Simulation summary

## BaZnCO3F2 (space group #176)
r²SCAN results
V/N: 12.5 Å³/atom
experiment: volume 12.56 Å³/atom (diffraction)

## SnTi2CaO6 (space group #26)
r²SCAN results
ΔE_f: -2.94 eV per atom

## V2MnAg2SrO8 (space group #15)
HSE results
calculated minimum direct energy gap: 3.32 eV
ρ: 5.08 g/cm^3

## Pt5Fe4 (space group #139)
r²SCAN results
ΔE_f: -0.25 eV per atom

## stibnite (Sb2S3)
r²SCAN, of the electrons alone, at long wavelengths results
optical refractive index: 3.342
optical birefringence: 0.907
experiment: refractive index 4.49 (stibnite, at 589.3 nm, lower of two directional values), size of the birefringence 0.37 (stibnite, single crystal, at 431 nm, difference of two measured principal indices)

## MnGe2Se4 (space group #62)
r²SCAN+rVV10 results
V/N: 24.8 Å³/atom

## AlCaLiN2 (space group #14)
r²SCAN results
total magnetic moment per atom: 0.00 Bohr magnetons per atom

## In6Ba (space group #65)
r²SCAN results
V/N: 29.8 Å³/atom

## WFeO4Cl (space group #129)
r²SCAN+U+rVV10 results
ΔE_f: -1.81 eV per atom

## TiMnLu2O6 (space group #14)
HSE results
calculated minimum direct energy gap: 3.35 eV
ρ: 7.99 g/cm^3
E_hull (compound itself excluded from the hull): 28 meV/atom

## SnSr2S5 (space group #18)
HSE results
elastic modulus E at the HSE06 level: 65 GPa
shear modulus μ: 25.8 GPa
bulk modulus K at the HSE06 level: 44 GPa
isotropic aggregate Poisson's ratio: 0.257

## RuCaO4 (space group #60)
r²SCAN results
ρ: 4.32 g/cm^3
E_hull (compound itself excluded from the hull): 3 meV/atom
atomization energy per atom: 5.11 eV per atom